When strontium disilicide [P6/mmm, hexagonal] is calculated with PBE (remark: without LO-TO splitting), the highest phonon wavenumber at q = 0 (without LO–TO splitting) is 380 1/cm.

When B1 rubidium fluoride is calculated with PBEsol, the incompressibility is 29 GPa. In experiments on it, the bulk modulus is 27.7 GPa (295 K, average of room-temperature measurements in Landolt-Börnstein).